We ran HSE06 on orthorhombic yttrium(III) fluoride and found that its calculated energy band gap is 10.08 eV.

We ran r2SCAN+D4 on Ni3Si (space group Pm-3m) and found that its average volume per atom is 10.3 Å^3/atom.

We ran PBE+D3 on rutile SnO2 (space group P42/mnm) and found that its compressional wave velocity v<sub>p</sub> is 6.63 km s⁻¹, its shear sound velocity is 3.57 km s⁻¹ and its θ<sub>D</sub> is 498 K. When SnO2 (P42/mnm) is measured, the longitudinal speed of sound is 6.91 km/s (polycrystal, ultrasonic), the transverse speed of sound is 3.809 km/s (single crystal, Voigt-Reuss-Hill average of ultrasonic elastic constants) and the Debye temperature is 563 K (rutile).

We ran rev-vdW-DF2 on LuCo3B2 (space group P6/mmm) and found that its compressional wave velocity v<sub>p</sub> is 6.37 km s⁻¹, its shear sound velocity is 3.67 km s⁻¹ and its θ<sub>D</sub> is 554 K. Experiment gives LuCo3B2 (P6/mmm) a Debye temperature of 476 K (calorimetric, specific heat).

We ran r2SCAN on scacchite (manganous chloride) and found that its E<sub>f</sub> is -1.61 eV atom⁻¹. Measurements on it find a formation enthalpy of -483.8 kJ/mol, or -1.671 eV/atom (298 K).

When germanium is calculated with revPBE (remark: without LO-TO splitting), the highest Γ-point phonon frequency is 268 1/cm. In the lab, it shows a highest zone-centre phonon of 300.7 cm⁻¹ (diamond, single crystal, 298 K, Raman scattering).

We ran HSE06 on calcium wolframate (space group I4<sub>1</sub>/a, No. 88) and found that its B<sub>0</sub> is 77 GPa. As measured, it has a bulk modulus of 76.5 GPa (scheelite, single crystal, 298 K, adiabatic).

When TiCu<sub>3</sub>LiS<sub>4</sub> (space group P-43m, No. 215) is calculated with LDA, the average volume per atom is 17.0 Å^3/atom.

When niobium triselenide (space group P2<sub>1</sub>/m, No. 11) is calculated with r2SCAN, the unit cell dimension a is 10.330 angstrom, the lattice parameter b is 3.510 angstrom, the lattice constant c is 15.835 angstrom and the β is 109.12 deg.

When zirconium nickel stannide half-Heusler is calculated with HSEsol, the B<sub>0</sub> is 143 GPa.

We ran optB88-vdW on Li(H2SeO3)(HSeO3) (space group Pc) and found that its unit cell dimension a is 5.460 angstrom, its lattice parameter b is 7.891 angstrom, its lattice constant c is 7.123 angstrom and its β is 122.25 deg.

We ran r2SCAN+D4 on kagome Bi<sub>5</sub>Ti<sub>3</sub>Cs and found that its average volume per atom is 30.8 Å^3/atom.

When delta-molybdenum mononitride (space group P6<sub>3</sub>mc, No. 186) is calculated with BLYP, the unit cell dimension a is 5.848 angstrom and the lattice constant c is 5.710 angstrom. Measurements on it find a = 5.725, c = 5.608 Å (hexagonal, superstructure cell with doubled axes).

We ran revTPSS on marcasite-type FeSe2 (space group Pnnm) and found that its magnetic moment is 0.00 Bohr magnetons per atom.

We ran B3LYP on rock-salt strontium monotelluride (space group Fm-3m, No. 225) and found that its E<sub>f</sub> is -2.06 eV atom⁻¹.

When thallous telluride (space group C2/c, No. 15) is calculated with HSE06, the average volume per atom is 35.2 Å^3/atom. Measurements on Tl2Te (C2/c) find a volume of 32.68 Å³/atom (293 K, diffraction).